MnS4Zn3 (#156); r2SCAN meta-GGA; atomic volume 20.0 Å3/atom
Ge2MoO6 (#15); r²SCAN+U; atomic volume 13.2 Å3/atom
Ag2F7Mg2 (#227); r2SCAN meta-GGA; atomic volume 12.3 Å3/atom
Ba5SrTe6 (#12); r²SCAN+rVV10; atomic volume 42.1 Å3/atom
Bi2In2Te5 (#164); r²SCAN+rVV10; atomic volume 32.5 Å3/atom
Fe2P (diiron phosphide) (#189); r2SCAN meta-GGA; atomic volume 10.9 Å3/atom; vs measured: volume = 10.77 Å³/atom (diffraction)
double perovskite Gd2O6TiZn; r2SCAN meta-GGA; atomic volume 11.6 Å3/atom
BaO3PtSr (#12); r2SCAN meta-GGA; atomic volume 16.4 Å3/atom